DFT results

According to HSE06+D3, CH$_{6}$BF$_{4}$N$_{3}$ in R3m (at 2 GPa) (remark: doubtful: the pseudopotential, basis or grid may have caused an error) has a volume per atom of 8.2 Å3/atom. Measurements on CH6BF4N3 (R3m) at ambient pressure find a volume of 9.73 Å³/atom (diffraction).
According to DFT (r2SCAN), PbZn$_{4}$S$_{3}$Se$_{2}$ in I$\bar{4}$m2 (remark: doubtful) has a hole conductivity effective mass (directional harmonic mean) of 0.984 m0.
At the DFT-LDA level, IrNi$_{5}$ in P$\bar{6}$2m (+0.75% biaxial strain in the (0001) plane) shows a DOS within ~0.2 eV of E$_{F}$ of 1.713 states/eV per atom, a spin polarization near E$_{F}$ of -43.66 %, a largest atomic spin magnetic moment of 0.666 μB, an E$_{MAE}$ (easy axis > 0) of 0.520 meV per atom, a MAE per unit volume (positive for easy-axis anisotropy) of 7.658 MJ/m³ and an orbital magnetic moment of the most magnetic element of 0.002 μB.
At the DFT (r2SCAN) level, ordered CdS$_{0.6}$Te$_{0.4}$ in Imm2 (+0.75% biaxial strain in the (010) plane) shows an elastic strain energy of 0.608 meV per atom and an average of the two in-plane principal stresses (tension taken as positive) of 0.589 GPa.
At the DFT (r2SCAN) level, CsRbMgPb in Ama2 shows a volume per atom of 46.8 Å3/atom.
According to DFT (PBEsol), TiGeO$_{4}$ in Cmmm has a hole conductivity effective mass (directional harmonic mean) of 1.658 m0.
According to DFT (r2SCAN), Zr$_{2}$Cr$_{2}$CN$_{3}$ in Imm2 (spins alternating (001) planes) has a calculated electronic band gap of 0.00 eV.
According to rev-vdW-DF2, ZrMo2O8 in P-3m1 (+1% uniaxial strain along [1-100]) (remark: doubtful) has a hole conductivity effective mass (directional harmonic mean) of 2.957 m0.
At the PBEsol+DMFT level, Hf3TiFe2 in Amm2 (on the lattice of Hf3TiRu2) shows a calculated electronic band gap of 0.00 eV.
At the MACE-MPA-0+D3(BJ) (machine-learned potential) level, MgZn4O5 in Immm (+1% biaxial strain in the (001) plane) shows an elastic strain energy of 1.954 meV per atom and an average of the two in-plane principal stresses (tension taken as positive) of 3.154 GPa.
At the DFT (r2SCAN) level, ZrHf$_{2}$N in P4/nmm (remark: without LO-TO splitting) shows a highest optical phonon frequency at Γ of 497 1/cm.
At the HISS level, Ag$_{4}$SnSiS$_{6}$ in Cm (+3% shear strain between [100] and [010]) shows a calculated electronic band gap of 1.50 eV.
At the PET-OMat-S (machine-learned potential) level, LiLuNiSn in F$\bar{4}$3m shows a polycrystalline shear modulus in the Voigt-Reuss-Hill approximation of 59.39 GPa, a Hill Young's modulus E$_{H}$ of 144.9 GPa, a stiffness matrix element C11 of 150.1 GPa, a stiffness matrix element C12 of 54.42 GPa, a stiffness matrix element C44 of 68.61 GPa and a ν$_{VRH}$ of 0.220.
At the PET-OMAD-S+D3(BJ) (machine-learned potential) level, ilmenite-type ZnGeO$_{3}$ in R$\bar{3}$ (+1.5% shear strain between [1-100] and [0001]) shows an elastic strain energy of 0.197 meV per atom and a shear component of the stress tensor of 0.439 GPa.
According to DFT (PBEsol), Sr$_{2}$CaTi$_{3}$O$_{9}$ in Pm has a calculated electronic band gap of 2.21 eV.
At the DFT (r2SCAN) level, La2HfRh4Si3 in P-4m2 (on the lattice of La2HfRh4Ge3) shows a DOS within ~0.2 eV of E$_{F}$ of 0.490 states/eV per atom.